DFT results

- wolframite indium orthoniobate, (001) surface plane, 10.4 Å film: HSE06@PBE VBM depth below vacuum 8.0 eV
- InAlB2Sb4 in Cm, (010) surface, 6.1 Å film: PBE+D3(BJ) VBM depth below vacuum 3.9 eV
- C54 titanium disilicide in Fddd, no. 70, neutral Si antisite on the Ti site, under -3% of biaxial strain in the (010) plane, 36-atom cell: r2SCAN meta-GGA electronic density of states near the Fermi level (within about 0.4 eV) 0.352 states/eV per atom
- Ga2TeSe in Cm: PBE+D3(BJ) theoretical largest E$_g$ near the Fermi energy 0.899 eV, theoretical highest occupied to lowest unoccupied eigenvalue gap 0.899 eV [experiment: GaTe0.5Se0.5 (alloy, monoclinic, C2/m): band gap 1.8 eV (nanostructure, photoluminescence)]
- indium metal (In) in I4/mmm, no. 139, (100) surface plane, 16.8 Å film: r2SCAN meta-GGA surface energy 0.4 J/m^2 [experiment: In (I4/mmm): mean surface energy 0.674 J/m² (high temperature, near melting point)]
- RuCo, thin (001)-oriented layer, about 12 Å thick, with Al for the outermost Ru: optB88-vdW electronic density of states near the Fermi level (within about 0.2 eV) 1.367 states/eV per atom, spin polarization near the Fermi level -13.72 %, largest single-site spin moment (m$_{max}$) 1.006 Bohr magnetons
- InGaAl2O6 in P-3m1, (10-10) surface, 8.2 Å film: DFT (PBEsol) nearest-neighbor distance averaged over all atoms 1.882 Å, z$_{max}$ − z$_{min}$ of the slab's atomic positions 7.742 Å, shortest nearest-neighbor distance 1.730 Å
- zirconium oxide sulfide (ZrOS) in P2$_1$3, no. 198: DFT-LDA E$_f$ -2.8 eV/atom
- InGaAsSb in P3m1, (11-20) surface, 4.4 Å film: DFT (PBE) surface energy 0.2 J/m^2
- AuNi$_2$Ir in Pmmm, no. 47, (110) surface plane, 6.5 Å film: DFT-LDA electronic density of states near the Fermi level (within about 0.2 eV) 1.750 states/eV per atom, spin polarization near the Fermi level -20.32 %, largest single-site spin moment (m$_{max}$) 0.577 Bohr magnetons
- CdI2-type hafnium(IV) sulfide: HSE06@PBE theoretical energy band gap 1.7 eV [experiment: band gap 1.96 eV (n-type)]
- ordered Ge$_{0.25}$Si$_{0.75}$ in P3m1, no. 156, neutral Si monovacancy (next to 4 Si), 72-atom cell, Si-rich: r2SCAN+rVV10 (remark: doubtful) formation enthalpy 2.8 eV
- bcc elemental tantalum, (110) surface plane, 11.6 Å film: DFT (PBE) work function Φ 4.7 eV [experiment: work function 4.8 eV (bcc, single crystal, (110) face, thermionic emission)]
- ordered Hf$_{0.25}$Ti$_{0.75}$O$_2$ in Cmmm, no. 65, Nb incorporated on the Ti sublattice (site 1 of 2), 1 in 6: DFT (PBE) cell spin magnetic moment 1 Bohr magnetons, largest single-site spin moment (m$_{max}$) 0.179 Bohr magnetons
- ordered Al$_{0.5}$In$_{0.5}$GaZnO$_4$ in C2/m, no. 12: MACE-MPA-0+D3(BJ) (machine-learned potential) bulk elastic modulus 170 GPa
- InAuO$_2$ in R$\bar{3}$m, no. 166: r2SCAN meta-GGA volume 15 Å³/atom
- HgCd$_2$SeTe$_2$ in P3m1, no. 156, (11$\bar{2}$0) surface plane, 6.8 Å film: HSEsol theoretical energy band gap 1.9 eV
- indium(II) telluride (InTe) in R3m, no. 160, nanosheet, 1 layer: PBE+D3(BJ) theoretical smallest valence-to-conduction band gap at the same k-point 1.660 eV [experiment: InTe (P63/mmc): band gap 1.8 eV (film, 2 layers, scanning tunnelling spectroscopy)]
- Sc6AlGa3N10 in Amm2: r2SCAN meta-GGA theoretical energy band gap 0.8 eV
- NiCoFe in Imm2, no. 44: DFT-LDA (remark: doubtful) electronic density of states near the Fermi level (within about 0.2 eV) 1.210 states/eV per atom, spin polarization near the Fermi level -51.66 %
- ordered Sn$_{0.5}$Si$_{0.5}$O$_2$ in Cmmm, no. 65, (010) surface plane, 9.8 Å film: HSE06@PBE electron affinity 5.4 eV
- CaPdPb in P-62m, neutral Ca-on-Pd antisite (next to 6 Ca and 3 Pb), 27-atom cell: r2SCAN meta-GGA mean outward NN displacement Δr around the defect 0.184 Å, largest displacement of a host atom 0.487 Å
- Hf$_2$N$_2$O in I4/mmm, no. 139, (101) surface plane, 11.2 Å film: DFT (PBEsol) electron affinity 2.7 eV
- ordered Cs$_{0.75}$K$_{0.25}$Br in Im$\bar{3}$m, no. 229: HSE06@PBE theoretical energy band gap 5.0 eV